Calculated properties

palladium sulfide (PdS2) in Pbca, No. 61, +2% biaxial strain in the (001) plane by PBE+D3(BJ) -> lattice constant a 5.620 Å, lattice constant b 5.687 Å, lattice constant c 6.690 Å, density 5.297 g/cm³, mean distance to the nearest neighbour 2.166 Å, shortest distance from Pd to its first shell of neighbours 2.378 Å [observed: PdS2 (Pbca): a = 5.46, b = 5.541, c = 7.531 Å (powder, on the paper's own axes); unstrained PdS2 (Pbca): density = 4.75 g/cm³]
tungsten hafnium silicide (W4Hf3Si5) in Cm, No. 8, +1.5% biaxial strain in the (001) plane by PBE -> lattice constant a 10.80 Å, lattice constant b 4.507 Å, lattice constant c 8.431 Å, density 11.43 g/cm³, mean distance to the nearest neighbour 2.548 Å, shortest distance from Hf to its first shell of neighbours 2.725 Å
CsCl-type ZnLa in Pm-3m, No. 221, -3% biaxial strain in the (111) plane by PBE -> lattice constant a 3.710 Å, density 6.655 g/cm³, mean distance to the nearest neighbour 3.178 Å, shortest distance from Zn to its first shell of neighbours 3.178 Å, longest distance from Zn to its first shell of neighbours 3.316 Å, strain normal to the (111) plane 1.777 % [observed: unstrained ZnLa (B2, Pm-3m): a = 3.76 Å]
Pb6S5Se in P-3m1, No. 164, +3% biaxial strain in the (0001) plane by PBE -> lattice constant a 4.400 Å, lattice constant c 20.31 Å, density 7.229 g/cm³, mean distance to the nearest neighbour 3.046 Å, shortest distance from Se to its first shell of neighbours 3.115 Å, longest distance from Se to its first shell of neighbours 3.115 Å
WSSe in P-3m1, No. 164, -1.2% uniaxial strain along [1-100] by PBE+D3(BJ) -> lattice constant a 3.187 Å, lattice constant c 12.48 Å, density 8.858 g/cm³, mean distance to the nearest neighbour 2.443 Å, shortest distance from S to its first shell of neighbours 2.404 Å, longest distance from S to its first shell of neighbours 2.413 Å
InCdTeSe in P4/mmm, No. 123, +3% uniaxial strain along [110] by PBEsol -> lattice constant a 4.233 Å, lattice constant c 5.798 Å, density 6.937 g/cm³, mean distance to the nearest neighbour 2.899 Å, shortest distance from In to its first shell of neighbours 2.899 Å, longest distance from In to its first shell of neighbours 3.046 Å
τ-boride Co21Ta2B6 by PBE -> lattice constant a 10.49 Å
CaMnF4 in I4/mcm, +1.2% biaxial strain in the (001) plane by PBE -> lattice constant a 5.525 Å, lattice constant c 10.75 Å, density 3.462 g/cm³, mean distance to the nearest neighbour 2.135 Å, shortest distance from Mn to its first shell of neighbours 2.084 Å, longest distance from Mn to its first shell of neighbours 2.084 Å
dysprosium iron boride (Dy2Fe3B6) in Cmmm, No. 65 by PBE -> lattice constant a 7.550 Å, lattice constant b 8.861 Å, lattice constant c 3.504 Å
ordered Hf0.5Ti0.5NbSi2 in Pmmm, No. 47, at 10 GPa by PBEsol -> lattice constant a 3.545 Å, lattice constant b 4.407 Å, lattice constant c 7.484 Å, density 7.449 g/cm³, mean distance to the nearest neighbour 2.557 Å, mean distance from the Nb site to its 12 nearest neighbours 2.766 Å
baddeleyite-type TiO2 in P21/c by PBEsol -> lattice constant a 4.780 Å, lattice constant b 4.861 Å, lattice constant c 5.002 Å, density 4.635 g/cm³, mean distance to the nearest neighbour 1.909 Å, β of the conventional cell 100.1 ° [observed: density = 4.72 g/cm³ (akaogiite)]
3C-SiC by r2SCAN -> lattice constant a 4.355 Å, density 3.224 g/cm³, mean distance to the nearest neighbour 1.886 Å [observed: a = 4.36 Å (3C, 300 K), density = 3.21 g/cm³ (3C)]
Pb2BiTaO6 in Pmm2, at 1.5 GPa by PBE -> lattice constant a 3.945 Å, lattice constant b 7.993 Å, lattice constant c 5.444 Å, density 8.710 g/cm³, mean distance to the nearest neighbour 2.096 Å
ordered CoNiGe0.5Si1.5 in Pm, No. 6, +1.6% biaxial strain in the (001) plane by PBE -> lattice constant a 5.355 Å, lattice constant b 3.268 Å, lattice constant c 5.764 Å, density 6.455 g/cm³, mean distance to the nearest neighbour 2.307 Å, shortest distance from Si to its first shell of neighbours 2.280 Å
WSeTe in P3m1, No. 156, -2.4% biaxial strain in the (0001) plane by rev-vdW-DF2 -> lattice constant a 3.336 Å, lattice constant c 27.69 Å, density 9.717 g/cm³, mean distance to the nearest neighbour 2.611 Å, shortest distance from W to its first shell of neighbours 2.537 Å, longest distance from W to its first shell of neighbours 2.714 Å
ordered Sn0.5Ge0.5O in Cm, No. 8 by rev-vdW-DF2 -> lattice constant a 4.949 Å, lattice constant b 4.592 Å, lattice constant c 11.66 Å, density 5.599 g/cm³, mean distance to the nearest neighbour 2.055 Å, β of the conventional cell 91.49 °